Experiment gives BaSnO3 (Pm-3m) a volume of 13.87 Å³/atom (diffraction). DFT-HSE06 predicts that cubic barium metastannate (Pm-3m) has an atomic volume of 14.0 Å³ per atom. DFT-r2SCAN gives Zn₃CoS₄ (I-42m) (temperature: 300) a four-phonon scattering rate of heat-carrying phonons normalized to their total rate at room temperature (Boltzmann equation, r2SCAN functional) of 20.3 % and a phonon mean free path at 50% cumulative lattice thermal conductivity at room temperature (BTE, r2SCAN) of 394.2 nm. DFT-r2SCAN predicts that Sn2GeN4 (Fd-3m) has an atomic volume of 12.0 Å³ per atom. DFT-HSE06 predicts that HgSi₃₂C₃₂ (P-3m1) has a calculated direct band gap of 1.01 eV. DFT-PBEsol gives the (113) face of LiNiPdSb (P4/nmm) (no spin) an E_vac − EF of 4.15 eV. DFT-r2SCAN gives YCo₂Si₂ (I4/mmm) a density ρ of 6.06 g cm⁻³, an E_hull (compound itself excluded from the hull) of -97 meV atom⁻¹, a cohesive energy (E_coh) of 5.33 eV atom⁻¹ and a total density of states (TDOS) at EF of 0.43 per eV per atom. DFT-r2SCAN predicts that Ta₂MoO₆ (P4₂/mnm) (remark: without LO-TO splitting) has a highest phonon wavenumber at q = 0 (without LO–TO splitting) of 847 1/cm. DFT-r2SCAN predicts that Tl₂Ag₂HgZn₃As₄Se₁₂ (C2) has an atomic volume of 26.6 Å³ per atom. r²SCAN+U+rVV10 gives V₂Te₂O₇F₂ (P-1) a G of 38 GPa and a Young's modulus of elasticity of 91 GPa. r²SCANh predicts that MgBeTi₂V₂O₈ (C222₁) has a magnetization M of 0.00 μB per atom. In experiments on MgAl2S4 (Pnma), the optical gap is 4.33 eV (at 13 K, by optical absorption, on a single crystal). DFT-HSE06 predicts that magnesium thioaluminate (R-3m) has a calculated bandgap of 2.98 eV. DFT-r2SCAN predicts that Mg₇B₁₀O₂ (R-3m) has a bulk modulus B0 of 155 GPa. DFT-r2SCAN predicts that Hf₂Zr₆Re (R-3) (no spin) has a density ρ of 9.18 g cm⁻³, a cohesive energy (E_coh) of 6.09 eV atom⁻¹ and a total density of states (TDOS) at EF of 1.224 per eV per atom. DFT-r2SCAN predicts that the (010) face of Zn₂BeTe₃ (Cmc2₁) has a surface energy σ of 0.31 J m⁻². DFT-r2SCAN gives Y2BeO4 (Pnma) a static εr of 13.0. DFT-r2SCAN gives the (10-10) face of MoAl₂ (P6₂22) a surface energy σ of 1.60 J m⁻². r²SCAN+U gives TbBiV₂W₂O₁₂ (P2₁) (temperature: 300) (remark: without scattering by spins) a r2SCAN+U Boltzmann-transport lattice thermal conductivity κl along the highest-κ direction at room temperature of 3.92 W/m-K, a κl,avg (300 K, isotopically pure, BTE, r²SCAN+U) of 3.09 W/m-K, an a-axis lattice thermal conductivity κ_lat at room temperature (r2SCAN+U, phonon BTE) of 2.89 W/m-K, a r2SCAN+U phonon thermal conductivity in the b direction at room temperature from the Boltzmann transport equation of 3.92 W/m-K and a c-axis lattice thermal conductivity at room temperature from the Boltzmann transport equation with r2SCAN+U of 2.46 W/m-K. r²SCAN+rVV10 gives NbNOF₆ (P-1) a magnetization M of 0.00 μB per atom. r²SCAN+U+rVV10 predicts that V₂O₄F (C2/m) has an atomic volume of 12.9 Å³ per atom. In experiments on LaNiPO (P4/nmm), the volume is 16.58 Å³/atom (296 K, diffraction). DFT-r2SCAN gives LaNiPO (P4/nmm) an atomic volume of 16.6 Å³ per atom. DFT-r2SCAN predicts that the (01-12) face of TiNb₂C₃ (P-3m1) has an E_vac − EF of 3.65 eV. DFT-r2SCAN predicts that Na3BeF5 (I4/mcm) has an enthalpy of formation of -3.16 eV atom⁻¹. r²SCAN+rVV10 predicts that Sc3S4 (C2/m) has a magnetization M of 0.00 μB per atom. strained cells' levels (r²SCAN, without spin-orbit coupling) predicts that Th3P4-type Th₃Sb₄ (temperature: 600, bands: hse06, carriers: electrons, doping: 19) has a conduction-band deformation potential of 3.2 eV. r²SCAN+rVV10 gives Ge₂SeS (P2₁) a magnetization M of 0.00 μB per atom. DFT-r2SCAN predicts that Gd₃Y₁₃O₂₄ (P1) has a density ρ of 5.54 g cm⁻³, an E_hull (compound itself excluded from the hull) of 1 meV atom⁻¹ and a cohesive energy (E_coh) of 7.19 eV atom⁻¹. DFT-r2SCAN gives the (2-1-16) face of CrTi₃(PO₄)₆ (R3) (no spin) (remark: may be polar) a surface energy σ of 1.06 J m⁻². DFT-r2SCAN predicts that HfSi (Cmcm) has a bulk modulus B0 of 161 GPa. r²SCAN+rVV10 predicts that the (100) face of Na₃Li₃Sb₂F₁₂ (Ia-3d) (remark: perhaps lowered by a distortion) has a surface energy σ of 0.25 J m⁻². r²SCAN+rVV10 predicts that the (100) face of SrThAsP (I4₁md) has a surface energy σ of 0.75 J m⁻². r²SCAN, with independent particles predicts that TiB12 (Fm-3m) has an extinction coefficient κ of the film at a wavelength of 365 nm of 2.13 and a film n at 365 nm of 3.15. r²SCAN+rVV10 gives AcSb (Fm-3m) a density ρ of 7.46 g cm⁻³, an E_hull (compound itself excluded from the hull) of -331 meV atom⁻¹ and a cohesive energy (E_coh) of 4.82 eV atom⁻¹.